First-principles data

We ran rigid-ion Morse (force field) on Ba2SnTiO6 (space group No. 123) (+3% equibiaxial strain in (110)) and found that its atomic volume is 14 Å³/atom.
When HfZrVN3 (space group No. 107) is calculated with MACE-MPA-0 (machine-learned potential), the lowest optical-branch frequency at the BZ center (negative for an imaginary mode) is 105.7 cm^-1.
When TeSe5 (space group No. 5) is calculated with HSE06@PBE, the calculated lowest direct band-gap energy E_dir is 0.820 eV.
When ordered Zn0.75Hg0.25Te (space group No. 215) (P = 2 GPa) is calculated with HSE06@PBE, the calculated lowest direct band-gap energy E_dir is 1.713 eV.
When B3 hafnium mononitride is calculated with LDA, the average DOS within approximately ±0.2 eV of the Fermi level is 0.320 states/eV per atom and the mean Fermi velocity ⟨vF⟩ is 7.387 10⁵ m/s.
When CdMnS2 (space group No. 8) is calculated with PBE0, the maximum site-projected spin moment is 4.453 μ_B.
We ran WC on LuScO3 (lutetium scandium oxide) (space group No. 12) (remark: doubtful: it includes the strain energy of another functional's geometry) and found that its formation energy per atom is -3.5 eV per atom.
We ran rev-vdW-DF2 on GeSi2C2 (space group R3m) (at 6 GPa) and found that its volumetric strain is -6.393 %.
We ran HSE06@PBE on zinc-blende GaAs (space group F-43m) (+1% biaxial strain in the (110) plane) and found that its calculated band gap is 1.1 eV. In experiments on unstrained GaAs (zincblende, F-43m), the band gap is 1.4 eV.
When Nb2Se3 (space group No. 11) (-1.5% biaxial strain in (001), no Poisson relaxation) is calculated with r2SCAN, the mean nearest-neighbor separation is 2.567 Å, the distance from niobium to the closest atom in its first coordination shell is 2.507 Å and the distance from Nb to its farthest first-shell neighbor is 2.952 Å.
When Fe3Mn5Pt8 (space group No. 38) is calculated with PBEsol (remark: not the ground state), the average DOS within approximately ±0.4 eV of the Fermi level is 0.885 states/eV per atom, the spin polarization near the Fermi level is -10.66 % and the maximum site-projected spin moment is 3.607 μ_B.
When Mg2ZnO3 (space group No. 71) (+1% equibiaxial strain in (010)) is calculated with PBE, the lattice parameter along the a axis is 3.059 Å, the lattice constant b is 4.239 Å, the c lattice constant is 9.164 Å, the ρ_calc is 4.527 g/cm^3, the mean nearest-neighbor separation is 2.120 Å and the distance from oxygen to the closest atom in its first coordination shell is 2.120 Å.
We ran LDA on InPO4 (indium(III) phosphate) (space group No. 62) (+2.4% [010] uniaxial strain, lateral dimensions fixed) and found that its calculated lowest direct band-gap energy E_dir is 2.836 eV.
When ordered Ga0.5Al0.5As (space group No. 1) (Cm site ordering) is calculated with r2SCAN, the atomic volume is 23 Å³/atom.
We ran HSE06 on Cs2AgCrCl6 (space group No. 164) and found that its maximum site-projected spin moment is 3.013 μ_B.
When cubic lanthanum(III) oxide (space group No. 206) is calculated with PBE, the calculated band gap is 3.6 eV. In the lab, La2O3 (C-form, Ia-3) shows an optical gap of 5.6 eV (film, onset of strong absorption, UV absorption edge).
When La2CrAlO6 (space group R-3) is calculated with PBE, the atomic volume is 12 Å³/atom.
When O (oxygen) (space group No. 154) is calculated with HSE06@PBE, the calculated band gap is 6.1 eV.
We ran PBE on Mg3GeO4 (space group No. 65) and found that its average electron effective mass is 0.57 mₑ.
We ran PBEsol on Ga2S2Te (space group No. 109) (+0.8% equibiaxial strain in (001)) and found that its atomic volume is 25 Å³/atom.
We ran LDA on Ca2Ag3Ga3 (space group No. 6) and found that its calculated band gap is 0.0 eV.
We ran PBEsol on Zr6SiGeO16 (space group C2) and found that its calculated lowest direct band-gap energy E_dir is 3.994 eV.
When Zr2Si3C3Sn2 (space group No. 156) (P = 6 GPa) is calculated with r2SCAN, the average DOS within approximately ±0.2 eV of the Fermi level is 0.477 states/eV per atom.
We ran PBE+D3(BJ) on alpha-titanium nitride bromide (space group No. 59) (uniaxial strain ∥ [001]: -1.5%) and found that its lattice parameter along the a axis is 3.350 Å, its lattice constant b is 3.929 Å, its c lattice constant is 8.141 Å, its ρ_calc is 4.394 g/cm^3, its mean nearest-neighbor separation is 2.198 Å and its distance from nitrogen to the closest atom in its first coordination shell is 2.001 Å. In the lab, TiNBr (Pmmn) shows a = 3.349, b = 3.927, c = 8.332 Å (diffraction, on the paper's own axes).
We ran LDA on Cd2ZnS2Se (space group P3m1) (+0.75% biaxial strain in the (0001) plane) and found that its hole conductivity effective mass (directional harmonic mean) is 0.241 mₑ.
We ran MACE-MPA-0 (machine-learned potential) on Hf2ZrVO8 (space group No. 65) (-2.4% equibiaxial strain in (001)) and found that its atomic volume is 12 Å³/atom.
When ZrGeO4 (space group P21/c) is calculated with PBEsol, the polycrystalline transverse sound velocity is 4.264 km/s and the Debye temperature (elastic) is 637.0 K.
When InBAsSb (space group No. 160) is calculated with PBE+D3(BJ) (remark: doubtful: the gap is so narrow that the bands may be crossed or inverted), the calculated lowest direct band-gap energy E_dir is 0.116 eV.
When ZnIn2P2I2 (space group No. 160) is calculated with rVV10, the ρ_calc is 4.668 g/cm^3, the mean nearest-neighbor separation is 2.688 Å, the lattice parameter along the a axis is 4.166 Å, the c lattice constant is 86.73 Å and the average first-shell bond length around the I site is 3.149 Å.
We ran PBE on HfSi2 (hafnium disilicide) (space group No. 70) (lattice fixed to that of VSi2) and found that its calculated band gap is 0.0 eV. Experimentally, unstrained HfSi2 (Cmcm) has a band gap of 0 eV (metallic, no gap).
When Be4I5Br3 (space group P1) is calculated with PBE+D3(BJ), the atomic volume is 31 Å³/atom.
We ran PW91 on Li2AgCl3 (space group No. 71) (+0.8% equibiaxial strain in (100)) and found that its hole conductivity effective mass (directional harmonic mean) is 1.351 mₑ.